{"formula": "triclinic CdIn32Sn8S31", "sg": "P1, triclinic", "xc": "HSEsol", "calculated minimum vertical gap between the valence and conduction bands [eV]": 1.26, "bandgap calculated with spin–orbit coupling (SOC) [eV]": 1.27, "ρ_calc [g cm⁻³]": 5.02, "energy relative to competing phases [meV per atom]": 21}
{"formula": "monoclinic CaGaSiN3", "sg": "Cc, monoclinic", "xc": "r2SCAN", "average volume per atom [Å³ per atom]": 12.1}
{"formula": "hexagonal ordered Ga0.25Al0.75N", "sg": "P63mc, hexagonal", "case": "against: CdTe", "xc": "G0W0@r2SCAN", "calculated QP gap at the G0W0 level [eV]": 5.38, "experiment": "Ga0.25Al0.75N (alloy, wurtzite, P63mc): band gap = 5.25 eV (film, 300 K, deep-UV photoluminescence)"}
{"formula": "monoclinic FeTi2N3", "sg": "P21/m, monoclinic", "case": "(110) surface plane", "xc": "r2SCAN", "γ_surf [J/m^2]": 1.31}
{"formula": "hexagonal ordered Sn0.125Si0.875", "sg": "P63mc, hexagonal", "xc": "the study of doping limits (r2SCAN+rVV10, against HSE06's band edges)", "p-type Fermi-level pinning energy above the valence-band maximum [eV]": -1.50, "n-type doping limit below the conduction band minimum [eV]": -1.05}
{"formula": "monoclinic Mg(BF4)2", "sg": "C2/m, monoclinic", "xc": "r2SCAN+rVV10", "average volume per atom [Å³ per atom]": 11.0}
{"formula": "cubic antiperovskite Mg3SbN", "case": "(100) surface plane", "xc": "r2SCAN", "γ_surf [J/m^2]": 1.03}
{"formula": "Hf3W3N", "sg": "Fd-3m", "case": "(311) surface", "xc": "r2SCAN", "γ_surf [J/m^2]": 2.81}
{"formula": "orthorhombic NaFeO3", "sg": "Imma, orthorhombic", "xc": "r2SCAN+U", "shear modulus [GPa]": 74, "Young's modulus [GPa]": 179}
{"formula": "tetragonal NdCuBi2", "sg": "P4/nmm, tetragonal", "xc": "r2SCAN+rVV10", "shear modulus [GPa]": 25, "Young's modulus [GPa]": 68}
{"formula": "Bi2NiO6", "sg": "P42/mnm", "xc": "HSE06", "enthalpy of formation [eV/atom]": -0.88}
{"formula": "rhombohedral Li3Ca9Nd3Mg34Zn9", "sg": "R3m, rhombohedral", "xc": "r2SCAN", "remark": "4f moments left out; the magnetic order is undecided", "net magnetic moment μ [μB per atom]": 0.01}
{"formula": "orthorhombic Li2BeO2", "sg": "Pna21, orthorhombic", "xc": "r2SCAN", "shear modulus [GPa]": 80, "Young's modulus [GPa]": 195}
{"formula": "ZnGaAl2SiN5", "sg": "P21", "xc": "HSE06", "enthalpy of formation [eV/atom]": -1.06}
{"formula": "K3Li4Ba4Zn4GaF24", "sg": "R3m", "xc": "r2SCAN", "average volume per atom [Å³ per atom]": 13.1}
{"formula": "cubic Mg4Ir7As6", "sg": "Im-3m, cubic", "case": "(110) surface plane", "xc": "r2SCAN", "γ_surf [J/m^2]": 1.33}